Simulation summary

Compound & Space group & System & Theory & Remark & Result & experimental value \\
\hline
CaF2-type cobalt disilicide & - & +1% [111] uniaxial strain & GFN1-xTB (tight binding) & - & atomic volume 13.7 Å³/atom & unstrained CoSi2 (Fm-3m): volume = 12.87 Å³/atom (diffraction) \\
Ge$_{7}$SiSn$_{4}$ & P3m1, No. 156 & - & GFN1-xTB (tight binding) & - & atomic volume 26.7 Å³/atom & - \\
CoNi3Si8 & C2/m & - & DFT-PBEsol & - & shortest center-to-vertex distance in the Si coordination polyhedron 2.288 Å; longest Si bond length in the first coordination shell 2.691 Å & - \\
AlSb & F-43m & -3.6% biaxial strain in the (001) plane, other dimensions held & PET-MAD-S 1.6+D3(BJ) (machine-learned potential) & - & strain energy E$_{s}$ 28.77 meV/atom; mean in-plane normal stress in the tension-positive convention -4.758 GPa & - \\
2H-copper aluminum oxide & P6$_{3}$/mmc, No. 194 & -3% [0001] uniaxial strain & DFT-HSE06 & - & calculated E$_{g}$^dir 3.967 eV & - \\
Al4AsSb2P & Pm & - & DFT-PBEsol & - & calculated bandgap energy 0.39 eV & - \\
CrSb2 & Pnnm & - & CHGNet 0.3.0 (machine-learned potential) & not the ground state & atomic volume 22.7 Å³/atom & volume = 22.59 Å³/atom (diffraction) \\
BiFeO3 & P4mm & +2% biaxial strain in the (001) plane & rev-vdW-DF2 & - & net spin moment 0.00 Bohr magnetons per atom & BiFeO3 (perovskite): saturation moment per atom = 0.01 μB (in a saturating field, 5 K, weak ferromagnetism of canted antiferromagnet, epitaxial film, SQUID magnetometry) \\
AgBiF4 & Cmmm & - & DFT-r2SCAN & - & atomic volume 18.1 Å³/atom & - \\
bcc antimony & - & - & MACE-MPA-0 (machine-learned potential) & doubtful: it includes the strain energy of another functional's geometry & total energy with respect to the Pm-3m structure 187.2 meV/atom & - \\
Cs2PtH3F3 & Fmm2 & - & DFT-PBEsol & - & m$_{e}$* 1.60 m_0 & - \\
ordered ZnSe$_{0.5}$Te$_{0.5}$ & R3m, No. 160 & -2% [0001] uniaxial strain & RPBE & - & atomic volume 28.5 Å³/atom & - \\
HfWN2 & P-3m1 & +1% biaxial strain in the (10-10) plane & SevenNet-l3i5 (machine-learned potential) & - & strain energy E$_{s}$ 3.805 meV/atom; mean in-plane normal stress in the tension-positive convention 5.478 GPa & - \\
BaCrO3 & Pm-3m & on the lattice of BaMoO3 & DFT-r2SCAN & - & calculated bandgap energy 0.00 eV & - \\
NiSi2 & Fm-3m & at 4.5 GPa & DFT-r2SCAN & - & mean density of states in a window of roughly ±0.2 eV centred on E$_{F}$ 0.266 states/eV per atom; mean carrier speed at the Fermi energy 6.549 10⁵ m/s & - \\
rock-salt lead selenide & - & - & PET-MAD-S 1.6 (machine-learned potential) & - & bulk modulus K 47 GPa & bulk modulus = 50 GPa \\
rock-salt rubidium fluoride & Fm-3m, No. 225 & - & DFT-PBE & - & volumetric mass density 3.666 g/cm3; mean nearest-neighbour distance 2.871 Å; a 5.741 Å; smallest separation between any rubidium atom and another atom 2.871 Å & density = 3.8665 g/cm³ (NaCl structure), a = 5.64 Å (cF8) \\
CuAu-ordered copper indium diselenide & - & biaxially strained by +2% in the (001) plane & DFT-r2SCAN & - & a 4.209 Å; lattice constant c 5.625 Å; volumetric mass density 5.605 g/cm3; mean nearest-neighbour distance 2.487 Å; shortest center-to-vertex distance in the Se coordination polyhedron 2.439 Å; longest Se bond length in the first coordination shell 2.631 Å & unstrained CuInSe2 (chalcopyrite, I-42d): density = 5.77 g/cm³ \\
O$_{8}$Sn$_{3}$Zn$_{2}$ & C2/m, No. 12 & - & rigid-ion Morse (force field) & - & atomic volume 12.3 Å³/atom & - \\
CGe$_{2}$Si & P3m1, No. 156 & - & DFT (LDA) & - & mean carrier speed at the Fermi energy 4.753 10⁵ m/s & - \\
SRO (SrRuO$_{3}$) & Imma, No. 74 & biaxially strained by -3% in the (001) plane & CHGNet 0.3.0 (machine-learned potential) & - & strain energy E$_{s}$ 12.70 meV/atom; mean in-plane normal stress in the tension-positive convention -5.523 GPa & - \\
Ge2SSe & - & sheet & r2SCAN+rVV10 & doubtful: it relaxed to a cell whose proportions differ from the given one's by over 8% & ionization potential 5.24 eV & - \\
polarite (BiPd) & - & biaxially strained by +0.8% in the (100) plane & DFT-PBEsol & - & mean density of states in a window of roughly ±0.4 eV centred on E$_{F}$ 0.452 states/eV per atom; strain energy E$_{s}$ 0.591 meV/atom; mean in-plane normal stress in the tension-positive convention 0.612 GPa & - \\
lanthanum copper oxyselenide (LaCuOSe) & P4/nmm, No. 129 & with the lattice vectors of LaCuOS & DFT-r2SCAN & - & directionally averaged hole effective mass (harmonic mean) 0.601 m_0 & LaCuOSe (P4/nmm): hole mass = 1.6 m_e (film, 1.7e+21 carriers per cm³, Mg-doped, degenerate, Drude analysis with Hall data, free-carrier absorption) \\
Y2InGaO6 & P-6m2 & +3.6% shear strain between [11-20] and [0001] & PBE0@PBE & - & calculated E$_{g}$^dir 4.634 eV & - \\
ordered Ge$_{0.5}$Si$_{0.5}$O$_{2}$ & Imm2, No. 44 & P = 5 GPa & HSE06@PBE & - & calculated E$_{g}$^dir 6.269 eV & - \\
Al7P4As3 & R3m & R3m order with 29% unlike pairs & PET-OMAD-S (machine-learned potential) & - & E$_{form}$ -0.50 eV/atom & - \\
ordered Sn$_{0.5}$Ge$_{0.5}$ & P6$_{3}$mc, No. 186 & - & GFN1-xTB (tight binding) & - & G$_{VRH}$ 23.36 GPa; VRH-averaged elastic modulus E 62.54 GPa; second-order elastic constant C$_{11}$ 97.57 GPa; second-order elastic constant C$_{12}$ 53.35 GPa; second-order elastic constant C$_{13}$ 40.56 GPa; second-order elastic constant C$_{33}$ 117.9 GPa & - \\
ordered Ti$_{0.5}$Zr$_{0.5}$N & P4/mmm, No. 123 & P = 8 GPa & PET-MAD-S 1.6 (machine-learned potential) & - & wavenumber of the lowest-lying optical phonon at the Brillouin zone centre (negative if imaginary) 202.4 cm⁻¹ & - \\
CNi$_{2}$Zn & Fm-3m, No. 225 & - & DFT-PBEsol & without LO-TO splitting & highest Γ-point phonon frequency 283 cm⁻¹ & - \\
cubic perovskite BaRuO3 & Pm-3m & at 2 GPa & DFT-PBEsol & - & calculated bandgap energy 0.00 eV & - \\
L12 HfRh$_{3}$ & - & - & rev-vdW-DF2 & without LO-TO splitting & highest Γ-point phonon frequency 205 cm⁻¹ & - \\